Computed values

With DSH, we obtain for Te4Sb3AsI4 (space group Cm, No. 8) a calculated minimum direct energy gap of 1.273 eV.
Calculations on BaHBrCl (space group Pm) (-0.5% biaxial strain in the (001) plane) with sX-LDA yield a calculated minimum direct energy gap of 5.787 eV.
With LC-ωPBE+SOC, we obtain for Sn4SSe3 (space group R-3m, No. 166) (-2.4% uniaxial strain along [1-100]) (remark: doubtful: the cells may be in different spin or electronic states, so their differences needn't come from the stated change) a calculated minimum direct energy gap of 0.293 eV, an E(ε) − E(0) of 8.127 meV/atom and a σ_uniaxial (tensile > 0) of -1.518 GPa. Experiment gives unstrained Sn4SSe3 (alloy, Pnma) a band gap of 0.94 eV (300 K).
With HSE, we obtain for Ir4P4Te3S (space group R3) a calculated minimum direct energy gap of 2.195 eV.
With PBEsol+D3, we obtain for Cu2SiO3 (space group Cmc21, No. 36) a calculated minimum direct energy gap of 1.212 eV.
With HISS+SOC, we obtain for InSb-I (+2.4% uniaxial strain along [110]) a calculated minimum direct energy gap of 0.346 eV, an E(ε) − E(0) of 4.749 meV/atom and a σ_uniaxial (tensile > 0) of 1.900 GPa. Experiment gives unstrained InSb (cubic, F-43m) a band gap of 0.18 eV (300 K).
Calculations on MgZn3Se3Te (space group Amm2) with HSE yield a calculated minimum direct energy gap of 2.164 eV.
With GGA-PBEsol, we obtain for MgZrIrIn (space group F-43m, No. 216) (-1.5% biaxial strain in the (001) plane) a calculated minimum direct energy gap of 1.289 eV.
Calculations on Sn2O3 (space group C2/m) (+2% biaxial strain in the (001) plane) with HSE06+D3(BJ) yield a calculated minimum direct energy gap of 2.736 eV, an E(ε) − E(0) of 5.126 meV/atom and an avg. in-plane stress (+ = tension) of 2.597 GPa.
With HSE, we obtain for Ga2Al2B3P7 (space group I-4m2) (on the lattice of Ga2Al2B3As7) a calculated minimum direct energy gap of 1.742 eV.
With r2SCAN+D3(BJ), we obtain for MgMoN2 (space group P63/mmc) (+3% biaxial strain in the (10-10) plane) a calculated minimum direct energy gap of 1.666 eV.
With GGA-PBEsol, we obtain for KLi2As (space group R3m, No. 160) (on the lattice of KLi2P) a calculated minimum direct energy gap of 0.221 eV.